Computed values

[r²SCAN] RuIr5 (No. 65): mass density = 20.90 g/cc, energy above the lowest-energy combination of other phases = -4 meV per atom, E_coh = 7.00 eV/atom, DOS at the Fermi level = 0.76 per eV per atom
[HSE06] ZrTa2N (No. 129): theoretical band gap Eg = 0.0 eV
[r2SCAN+rVV10] (110)-oriented Pd3Se4 surface (No. 227): specific surface energy = 0.8 J m-2
[r²SCAN] Pt7Ag3 (No. 38), hydrogen at an interstitial site: H–host binding energy for a single guest atom = -0.16 eV, volume change on inserting one H atom = 4.8 Å3, change in total magnetic moment of the cell on adding one H atom = 0.00 μ_B
[r2SCAN+rVV10] HfSe2S (P21/m): net spin moment = 0.0 μB/atom
[r²SCAN] CaNiSn3 (No. 65): mass density = 6.30 g/cc, energy above the lowest-energy combination of other phases = -2 meV per atom, E_coh = 3.69 eV/atom, DOS at the Fermi level = 0.32 per eV per atom
[r²SCAN] Zr3ON (No. 12): bulk elastic modulus = 187 GPa
[r²SCAN] (010)-oriented wurtzite-stannite copper cadmium germanium sulfide surface (No. 31): adsorption energy of intact CH4 (r²SCAN) = -0.10 eV
[r²SCAN] Sr2Ta2O7 (Fd-3m): shear modulus of elasticity = 105 GPa, elastic modulus = 260 GPa
[r²SCAN] (111)-oriented LaCu2Sn2 surface (No. 129): specific surface energy = 1.0 J m-2
[r2SCAN+rVV10] Zn2BeO3 (No. 44): mass density = 5.29 g/cc, energy above the lowest-energy combination of other phases = 60 meV per atom, E_coh = 4.69 eV/atom
[r²SCAN] MnTh4O4Se5 (No. 12): shear modulus of elasticity = 36 GPa, elastic modulus = 88 GPa
[r²SCAN] Ta2Ge (No. 62), nitrogen at an interstitial site: N–host binding energy for a single guest atom = 0.09 eV, volume change on inserting one N atom = 8.7 Å3, change in total magnetic moment of the cell on adding one N atom = 0.00 μ_B
[RPBE] (010)-oriented CrB-type niobium monoboride surface (remark: on (010), with the saddle 2.39 eV below the gas): dissociative adsorption barrier of gas-phase CO (RPBE) = 0.00 eV
[r2SCAN+rVV10] zirconium(III) chloride (No. 12): volume = 25 Å³/atom
[r²SCAN] lutetium disilicate (No. 96): ΔHf = -3.5 eV/atom
[r²SCAN] calcite-type iron(III) borate: net spin moment = 0.0 μB/atom
[r2SCAN+U] Sc3CrO6 (No. 148): bulk elastic modulus = 191 GPa
[r²SCAN] Pd4Si (No. 65): elongation of the equilibrium crystal habit = 1.05, equilibrium crystal shape (ECS) flatness = 1.085, surface area fraction of the dominant form on the equilibrium crystal shape = 27 %, Wulff-shape surface energy Σγ_hkl A_hkl/ΣA_hkl = 1.51 J m-2, ΔEf (5 nm particle) = -0.293 eV/atom, sphericity of the Wulff shape = 0.95
[r2SCAN+rVV10] Bi24VSb7Te48 (P1): shear modulus of elasticity = 7 GPa, elastic modulus = 20 GPa
[r²SCAN] GdAu (No. 221): mass density = 12.40 g/cc, energy above the lowest-energy combination of other phases = 38 meV per atom, E_coh = 4.57 eV/atom, DOS at the Fermi level = 0.53 per eV per atom
[r2SCANh] ordered Sn0.875Si0.125O5S (No. 2): theoretical Eg (with SOC) = 4.90 eV, mass density = 4.12 g/cc, energy above the lowest-energy combination of other phases = 46 meV per atom
[HSE06] V15P64S (No. 5): theoretical band gap Eg = 0.6 eV
[r²SCAN] InAlN2 (Pmc21), (130) surface: specific surface energy = 1.9 J m-2
[r²SCAN] AgIn2SbTe2 (No. 8): ΔHf = -0.3 eV/atom
[r²SCAN] (11-20)-oriented Pd2SnSb surface (No. 187): specific surface energy = 1.0 J m-2
[learned potential, on a structure that it relaxed and DFT didn't] (100)-oriented Ti4VSiSb2 surface (No. 140), slab: large: machine-learning force field (MLFF) adsorption energy ΔE_ads of H at a geometry relaxed only with the MLFF = -1.06 eV
[HSE06] Zn3Al2Se6 (C2): theoretical band gap Eg = 2.9 eV
[r²SCAN] LuAgSn (P-62m): shear modulus of elasticity = 44 GPa, elastic modulus = 112 GPa
[vdW-DF3-opt2] Ba2Zn (No. 139): volume = 41 Å³/atom
[a Pourbaix diagram (r2SCAN, with tabulated energies of ions and oxides)] CdGe2O5 (No. 2), pH: 7: ΔG_pbx (pH 7, 1.23 V) = 0.04 eV/atom, dissolved plus gaseous atom fraction on an O- and H-free basis (pH = 7, E = 1.23 V) = 100 %, V(O-containing solid products)/V(parent) at pH 7, E = 1.23 V = 0.0
[r²SCAN] HfTaVN (No. 129): bulk elastic modulus = 226 GPa